Simulation summary

MoSSe (P6_3mc), sheet, 2 layers by PBE → theoretical minimum direct band gap 1.057 eV
CuPt-ordered In2SbAs (R3m), (11-20) surface, 4.4 Å film by WC → ionization potential (IP) 4.9 eV
(11-20)-oriented MgZnO2 surface (P3m1), 9.8 Å film by PBE0@PBE → electron affinity 3.0 eV
Cd2Hg2S3Se (P3m1), (11-20) surface, 8.5 Å film by PBE → mean NN distance 2.529 angstrom, vertical distance between the film's topmost and bottommost nuclei 7.005 angstrom, minimum interatomic distance 2.475 angstrom
W3MoS7Te (Cm), sheet, 2 layers by r2SCAN+D3(BJ) → mean NN distance 2.425 angstrom, vertical distance between the top and bottom atoms 10.04 angstrom, mean interlayer distance 6.444 angstrom
NbSSe (P-6m2), iodine-for-selenium substitution (I_{Se}), 1 in 8 by PBE+D3(BJ) → energy of substitution -0.3 eV
WMoS2Se2 (Pm) by PBE+D3(BJ) → formation enthalpy -0.8 eV/atom
TiWO4 (I-4m2), (100) surface, 3.9 Å film by PBEsol → workfunction 4.0 eV
covellite CuS (P6_3/mmc), arsenic-for-sulfur substitution (As_{S}) (4-fold site), 16.7% As by PBE → density of electronic states g(E) within roughly 0.4 eV on either side of the Fermi level 0.354 states/eV per atom
HfSnSSe3 (P3m1), As substituting for S, 1 in 4 by HSE06 → theoretical maximum bandgap in the neighbourhood of the Fermi energy 0.592 eV, highest spin magnetic moment among all atomic sites 0.203 μ_B
InGaAl2O6 (R3), Cd substituting for In, 1 in 4 by PET-OMat-S+D3(BJ) (machine-learned potential) → energy of substitution 2.3 eV
(110)-oriented WMoSi4 surface (P4/mmm), 9.1 Å film by PBEsol → theoretical E_g 0.0 eV
rocksalt ZrN by PBEsol → density of electronic states g(E) within roughly 0.2 eV on either side of the Fermi level 0.337 states/eV per atom, average Fermi velocity 10.12 10⁵ m/s
K4ZnAsP (R3m), aluminum-for-zinc substitution (Al_{Zn}), 1 in 4 by PBEsol → energy of substitution 0.9 eV
In2GaAlO6 (P-6m2), germanium-for-aluminum substitution (Ge_{Al}), 1 in 4 by PBEsol → a-axis lattice constant 3.314 angstrom, lattice constant c 12.03 angstrom, average distance from the impurity site to the 5 nearest atoms 1.883 angstrom, volume change per atom 1.633 %
TiSiC2 (P3m1), boron-for-carbon substitution (B_{C}) (next to 3 Si and 1 Ti), 25% B by LDA → theoretical ε(lowest unoccupied) − ε(highest occupied) 0.000 eV
YScAlN3 (P3m1), (11-20) surface, 4.8 Å film by SevenNet-0 (machine-learned potential) → surface energy γ 2.1 J/m^2
BiPd (P63/mmc) by PBE → mean atomic volume 23 Å³ per atom; vs observed: volume = 22.04 Å³/atom (diffraction)
(11-20)-oriented HgCdSTe surface (R3m), 4.4 Å film by PBE → electron affinity 3.8 eV
IrCo2 (P-3m1), neutral H interstitial, 27-atom cell by PBEsol (remark: not the ground state) → density of electronic states g(E) within roughly 0.4 eV on either side of the Fermi level 1.279 states/eV per atom, spin polarisation near the Fermi level -23.68 %, total spin magnetic moment of the cell 29.48 μ_B, highest spin magnetic moment among all atomic sites 1.643 μ_B
Ta5Si3 (Fmmm), neutral Ta vacancy (4-fold site), 32-atom cell by r2SCAN → density of electronic states g(E) within roughly 0.4 eV on either side of the Fermi level 0.336 states/eV per atom
(11-20)-oriented ZnSnN2 surface (R3m), 6.8 Å film by PBE → electron affinity 4.9 eV
MoSeTe (P3m1), sheet, 1 layer by SCAN (remark: doubtful: it includes the strain energy of another functional's geometry) → formation enthalpy -0.4 eV/atom
Ba2LaCu2TaO8 (P4/mmm) by WC → density of electronic states g(E) within roughly 0.4 eV on either side of the Fermi level 0.171 states/eV per atom